Hf<sub>2</sub>S<sub>6</sub>Zr, atomically thin sheet
functional: DFT-PBEsol
ionization potential (IP): 6.3 eV

BiSbSe<sub>2</sub>Te, atomically thin sheet
functional: hybrid DFT (HSE06)
ionization potential (IP): 6.0 eV

tetragonal rutile tin dioxide (001), 4.8 Å thick film
functional: revPBE
ionization potential (IP): 5.8 eV
observed: SnO2 (rutile, P42/mnm): ionisation energy = 8.5 eV

zinc-blende aluminum phosphide (110) [F-43m], 9.7 Å thick film
functional: DFT (r2SCAN)
ionization potential (IP): 6.0 eV

MgO<sub>2</sub>Sr (001) [Pnma], 5.4 Å thick film
functional: PBE+D3(BJ)
ionization potential (IP): 5.5 eV

PtS2 [P-3m1], sheet, 1 layer
functional: PBE+D3(BJ)
ionization potential (IP): 6.3 eV

Cd2SSe [P3m1], (11-20) surface, 6.4 Å film
functional: HSEsol
ionization potential (IP): 6.6 eV

ordered GaP<sub>0.5</sub>As<sub>0.5</sub>, slab model of the (100) surface, thickness ≈ 8 Å, indexed as {11-20} in the underlying hexagonal cell, N substituted for the outermost As
functional: TPSS
ionization potential (IP): 5.4 eV

m-hafnium oxide (010), 7.7 Å thick film
functional: DFT (LDA)
ionization potential (IP): 3.9 eV

indium monosulfide, atomically thin sheet
functional: DFT-PBE
ionization potential (IP): 6.4 eV

BiSbSeTe<sub>2</sub> [C2/m], atomically thin sheet, 1-layer-thick film
functional: PBE+D3(BJ)
ionization potential (IP): 5.1 eV

rock-salt lead selenide (001) [Fm-3m], 15.5 Å thick film
functional: PBE0@PBE
ionization potential (IP): 5.2 eV

zinc-blende AlAs [F-43m], (110) surface, 10.0 Å film
functional: DFT-PBE
ionization potential (IP): 5.2 eV
observed: AlAs (F-43m): ionisation energy = 6 eV

NaN3 [C2/m], (100) surface, 8.9 Å film
functional: DFT-PBEsol
ionization potential (IP): 5.6 eV

WSTe [P63mc], sheet, 2 layers
functional: DFT (LDA)
remark: doubtful
ionization potential (IP): 3.5 eV

Cd<sub>3</sub>SSe<sub>2</sub> (11-20) [P-3m1], 7.9 Å thick film
functional: RPBE
ionization potential (IP): 5.2 eV

Bi<sub>2</sub>SeTe<sub>2</sub>, atomically thin sheet
functional: hybrid DFT (HSE06)
ionization potential (IP): 5.9 eV

Br<sub>6</sub>CdNi<sub>2</sub> [C2/m], atomically thin sheet, 2L
functional: DFT (LDA)
ionization potential (IP): 6.2 eV

2H-SSeW, atomically thin sheet, 1-layer-thick film
functional: DFT (r2SCAN)
remark: doubtful
ionization potential (IP): 5.3 eV

zinc selenide, slab model of the (10-10) surface, approx. thickness 10 Å, Te instead of the outermost Se
functional: DFT-PBE
ionization potential (IP): 4.9 eV

aluminum nitride, atomically thin sheet
functional: DFT (r2SCAN)
ionization potential (IP): 5.6 eV

GaAl2PAs2 [Imm2], (010) surface, 12.0 Å film
functional: HSE06@PBE
ionization potential (IP): 5.7 eV

lead chloride (110) [Fm-3m], 7.3 Å thick film
functional: DFT-PBEsol
ionization potential (IP): 6.4 eV

Au<sub>2</sub>S<sub>4</sub>W [P-42m], atomically thin sheet, 1-layer-thick film
functional: PBE+D3(BJ)
ionization potential (IP): 5.0 eV